compound  space group  case  method  remark  result  measured
CuMgO4H4  C2/c  -  r²SCAN+U+rVV10  -  total magnetic moment per atom 0.00 μ_B/atom  -
Mn4FeSb4  C2/m  -  r2SCAN  -  theoretical density 6.82 g/cm³; energy above the lowest-energy combination of other phases 97 meV atom⁻¹; atomization energy per atom 3.20 eV atom⁻¹; density of states at the Fermi energy 0.36 per eV per atom  -
HgTe  Pa-3  -  r²SCAN+rVV10  -  B0 42 GPa  HgTe (F-43m): bulk modulus = 45.5 GPa
LiLaYTaO6  Pc  -  PBE0  -  PBE0 band gap 6.37 eV  -
Co3FeMn4(101)  Immm  -  r2SCAN  -  E_vac − EF 3.78 eV  -
Sr2PtO4  Pbam  -  r2SCAN  -  total magnetic moment per atom 0.00 μ_B/atom  -
Pt2Ge(103)  I4/mmm  -  r2SCAN  -  E_surf 1.18 J m-2  -
HfRu2Si2  I4/mmm  (001) surface  r2SCAN  on (001), next to Hf and Si  r2SCAN E_act for H2_ads dissociation 0.25 eV; energy of the H2 dissociation transition state with the r2SCAN functional -0.07 eV; E_ads(dissociated H2, adjacent fragments, r2SCAN) -0.38 eV  -
ThRuZnH2  P63/mmc  (10-10) surface  PBEsol  -  E_vac − EF 4.00 eV  -
NiVSi  P-62m  non-spin-polarized  r2SCAN  -  calculated energy band gap 0.00 eV  -
Ga3Ir3Ni2(10-11)  R-3m  slab: large  r2SCAN  -  r2SCAN Ead(H2O) -0.50 eV; r2SCAN Ead(NH3) -0.95 eV; E_ads(H2O) − E_ads(NH3) (r2SCAN) 0.45 eV  -
Lu4Ca3O9(101)  C2/m  -  r2SCAN  may be polar  E_surf 1.53 J m-2  -
Pd7Sc  Fm-3m  -  r2SCAN  -  total magnetic moment per atom 0.00 μ_B/atom  -
TaHfMgN3  R3m  -  r2SCAN  -  total magnetic moment per atom 0.00 μ_B/atom  -
InPtSi4P3  P1  -  PBEsol  -  theoretical density 5.20 g/cm³; energy above the lowest-energy combination of other phases 128 meV atom⁻¹  -
Zn12Mg3GeF32  C2  gap: HSE06  the Bethe-Salpeter equation (on r²SCAN's bands)  -  BSE binding energy of the lowest singlet exciton 0.833 eV; first bright exciton's total oscillator strength 0.43 per nm³; first bright exciton's oscillator strength in its most strongly absorbed polarisation 1.3 per nm³; singlet–triplet exchange splitting of the lowest exciton 916.4 meV  -
IrNa2N  Immm  -  r2SCAN  -  atomic volume 17.7 Å^3/atom  -
Si5O25As6  R-3  -  HSE06  -  calculated Eg (direct) 5.86 eV  -
CuHgI3  C2221  -  r²SCAN+rVV10  -  theoretical density 6.23 g/cm³; energy above the lowest-energy combination of other phases 7 meV atom⁻¹; atomization energy per atom 2.12 eV atom⁻¹  -
Nb8GaLi7O16  P-3m1  -  HSE06 with spin-orbit coupling  -  HSE06 band gap reduction due to spin-orbit coupling 0.06 eV  -
Mo7Hf  Im-3m  -  r2SCAN  -  rigidity modulus 108 GPa; modulus of elasticity in tension 283 GPa  -
monoclinic Gd2O3  C2/m  -  r2SCAN  -  B0 146 GPa  bulk modulus = 114 GPa (powder, sonic resonance)
ZnCd2HgO4  I-4  neutral V_Cd  r2SCAN  -  change in total supercell magnetisation on introducing a vacancy 0.00 Bohr magnetons  -
HfTi5C4  C2/m  -  r2SCAN  -  rigidity modulus 115 GPa; modulus of elasticity in tension 285 GPa  -
InScBi2Sr4O12  P-1  -  r²SCAN+rVV10  -  rigidity modulus 72 GPa; modulus of elasticity in tension 185 GPa  -
PdKAs2  P2/m  -  r²SCAN+rVV10  -  total magnetic moment per atom 0.00 μ_B/atom  -
Al3BC3  R3c  -  r2SCAN  -  atomic volume 10.5 Å^3/atom  -
ZnSiF6  R-3  (01-12) surface  r²SCAN+rVV10  -  IE (semilocal DFT) 10.54 eV; semilocal electron affinity χ = E_vac − EC 3.72 eV  -
Hg3B2F12  P-1  -  HSE06+D3  -  atomic volume 14.7 Å^3/atom  -
Ir2Hf7N6  R-3m  -  r2SCAN  -  ΔEf -1.57 eV atom⁻¹  -
Au3Cu2Ba  P6/mmm  -  r2SCAN  -  total magnetic moment per atom 0.00 μ_B/atom  -
CuBSeS  Pna21  -  r2SCAN  -  atomic volume 15.4 Å^3/atom  -